Simulation summary

HSEsol run on Pb3ZrTi2O9 in Cm finished: theoretical band gap = 3.30 eV
PBEsol0 run on ordered Zr₀.₅Hf₀.₅O₂ in P4̄m2 finished: theoretical band gap = 6.64 eV
DFT (PBE) run on beta-Sn3N4 in P63/m, -1% biaxial strain in the (11-20) plane finished: theoretical band gap = 0.00 eV; vs experiment: unstrained Sn3N4 (Fd-3m): band gap = 1.6 eV (powder, soft X-ray absorption and emission spectroscopy)
DFT (PBE) run on CsCl-type CoSi finished: density of states within about 0.2 eV of the Fermi level = 0.883 states/eV per atom, mean Fermi velocity = 2.566 10⁵ m/s, spin polarisation near the Fermi level = -55.27 %, largest spin moment on one atom = 0.545 μB, energy relative to the P213 structure = 209.8 meV/atom
DFT (LDA) run on zinc-blende NbN finished: density = 6.854 g/cm³, mean distance to the nearest neighbour = 2.034 Å, lattice constant a = 4.697 Å, shortest distance from Nb to another atom = 2.034 Å; vs experiment: NbN (hexagonal): density = 8.43 g/cm³
DFT (PBE) run on ordered WS₁.₅Se₀.₅, 2D slab, uniaxial ΔL/L_0 = -0.5% along the in-plane direction orthogonal to a shortest lattice vector finished: theoretical band gap = 1.86 eV
DFT (PBEsol) run on Ba2TiSnO6 in P4/mmm, -1.5% biaxial strain in the (001) plane finished: energy relative to the unstrained cell = 6.739 meV/atom, mean in-plane stress, positive in tension = -5.288 GPa
DFT (PBEsol) run on Pb₃S₂Se in P3̄m1, +1.5% strain applied along the [0001] axis (remark: without LO-TO splitting) finished: highest zone-center phonon frequency = 228 cm-1
GFN1-xTB (tight binding) run on diamond (C), at p = 9 GPa finished: volume = 5.5 Å³/atom; vs experiment: C (Fd-3m) at ambient pressure: volume = 5.67 Å³/atom (283 K, diffraction)
PET-OMAD-S (machine-learned potential) run on WTe2, sheet, -1.5% uniaxial strain along a shortest lattice vector finished: energy relative to the unstrained cell = 2.297 meV/atom, uniaxial stress, positive in tension = -1.451 N/m
SevenNet-l3i5 (machine-learned potential) run on WMo₂N₃ in P6̄m2, -3% strain applied along the [0001] axis finished: energy relative to the unstrained cell = 13.45 meV/atom, uniaxial stress, positive in tension = -13.66 GPa
DFT (PBEsol) run on SnSi₂Ge₃ in Imm2, -3% [010] uniaxial strain, lateral dimensions fixed finished: mean distance to the nearest neighbour = 2.399 Å, shortest distance from Sn to its first shell of neighbours = 2.581 Å, longest distance from Sn to its first shell of neighbours = 2.605 Å